Calculations on MgAu in Pnma with r²SCAN yield an average volume per atom of 17.6 Å³/atom. Measurements on MgAu (Pm-3m) find a volume of 17.31 Å³/atom (diffraction).

Calculations on trigonal CrRuTe3 (chromium ruthenium telluride) in P-31c, no. 163 with r2SCAN+rVV10 yield an average volume per atom of 23.0 Å³/atom.

Calculations on rhombohedral CrB2 (chromium boride) in R-3m, no. 166 with r²SCAN yield an E_f of -0.32 eV per atom. Measurements on CrB2 (hexagonal, P6/mmm) find a formation enthalpy of -0.4484 eV/atom.

Calculations on the (101) surface of monoclinic RbAg2F4 (rubidium silver fluoride) in P21/m, no. 11 with r²SCAN yield a work function φ of 5.16 eV.

Calculations on Ba2Sb2Te3 in R-3m with HSE (remark: without spin-orbit coupling) yield a calculated energy band gap of 0.00 eV.

With r2SCAN+U, we obtain for Gd2Mn2O7 in Fd-3m a magnetization M of 1.82 μB/atom.

Calculations on orthorhombic TiWN3 (titanium tungsten nitride) in Pnma, no. 62 with r²SCAN yield a magnetization M of 0.00 μB/atom.

Calculations on triclinic HgWI6 (mercury tungsten iodide) in P-1, no. 2 with HSE06+D3 yield an average volume per atom of 34.2 Å³/atom.

Calculations on triclinic Cu5O4F in P-1, no. 2 with r²SCAN yield a calculated E_g^dir of 0.48 eV.

With r²SCAN, we obtain for orthorhombic BaMo2O6 (barium molybdenum oxide) in Cmce, no. 64 a magnetization M of 0.00 μB/atom.

Calculations on rhombohedral Sn2Ge2Sb5 in R-3m, no. 166 with r2SCAN+rVV10 yield a ρ of 6.56 g/cm³, an energy relative to the most stable decomposition products of 107 meV atom⁻¹, a cohesive energy of 3.13 eV per atom and a N(E_F) of 0.47 per eV per atom.

Calculations on CuMg2AlTe4 in I-4 with r²SCAN yield a modulus of rigidity (G) of 19 GPa and a Young modulus of 49 GPa.

With r²SCAN, we obtain for orthorhombic Sr4ZnO5 (strontium zinc oxide) in Pnma, no. 62 an average volume per atom of 16.3 Å³/atom.

With r²SCAN, we obtain for monoclinic Mn3FeB16 (manganese iron boride) in P2/m, no. 10 a highest magnetic moment on any atom of 0.72 μ_B, an absolute spin polarisation at the Fermi level of 15 % and an energetic preference for ferromagnetism over the lowest-lying alternative ordering of -14 meV per magnetic atom.

Calculations on tetragonal LiHg2FeTe4 (lithium mercury iron telluride) in I-42m, no. 121 with r2SCAN+rVV10 yield a highest magnetic moment on any atom of 3.54 μ_B, a J_s of 0.00 T and an energetic preference for ferromagnetism over the lowest-lying alternative ordering of -102.5 meV per magnetic atom.

With r²SCAN, we obtain for tetragonal DyMn4Si2 (dysprosium manganese silicide) in P42/mnm, no. 136 an average volume per atom of 15.9 Å³/atom.